Calculated properties

formula; symmetry; experiment; method; result
BaCa₂Br₆; Pbcn; -; a learned potential, harmonic, on a structure that the potential relaxed and DFT didn't; "minimum optical mode frequency at Γ from a machine-learning force field (MLFF, imaginary modes negative) 19 1/cm; MLIP highest zone-center phonon frequency without the non-analytical correction 262 1/cm; lowest cell-doubling zone-boundary phonon frequency (MLIP, imaginary modes shown as negative) 13 1/cm; largest imaginary phonon frequency from a machine-learning potential (given as negative, 0 if none) 0 1/cm; maximum phonon frequency (machine-learning potential) 266 1/cm; mean phonon frequency ⟨ω⟩ (MLIP) 110 1/cm"
ordered Mg₀.₂₅Zn₀.₇₅Te; P4̄3m; Mg0.25Zn0.75Te (alloy, F-43m): band gap 2.4 eV (UV-vis-NIR transmittance); HSE06; calculated minimum direct band gap 2.37 eV
Na₂SnCl₄; Imma; -; r2SCAN; formation energy from the elements -1.64 eV per atom
phi-AgIn₂; I4/mcm; -; r2SCAN; formation energy from the elements -0.05 eV per atom
Lu2Hf4O11; Cm; -; r2SCAN; V/N 11.9 A^3/atom
Tl2Mn2O7; Fd-3m; -; r²SCAN+U; V/N 11.1 A^3/atom
Mg₃AlBN₄; P2/m; -; PBE; V/N 12.0 A^3/atom
Li₂SiS₃; Cmc2₁; -; r²SCANh; formation energy from the elements -1.23 eV per atom
Na₃AgSe₂; R3̄c; -; r2SCAN; V/N 25.9 A^3/atom
NaY₂FeO₄; P3̄m1; -; r²SCAN+U; "ρ 4.53 g/cc; energy relative to competing phases 129 meV/atom"
chalcopyrite MnGeAs₂; -; -; r²SCAN linear response, mean field; mean-field Néel temperature T_N from linear-response theory 345 K
NiIr₄; I4/mmm; -; r2SCAN; bulk modulus K 344 GPa
ZrMn₂FeIr₄; I4/mmm; -; r2SCAN; "ρ 14.32 g/cc; cohesive energy of the solid 6.14 eV per atom; D(E_F) 0.334 per eV per atom"
Li₉Np₂N₈; I4/mmm; -; r2SCAN; formation energy from the elements -0.75 eV per atom
SrLa3InAl7; R3m; -; r2SCAN; V/N 23.2 A^3/atom
Tl3WO3F3; R-3; -; r²SCAN+rVV10; formation energy from the elements -2.09 eV per atom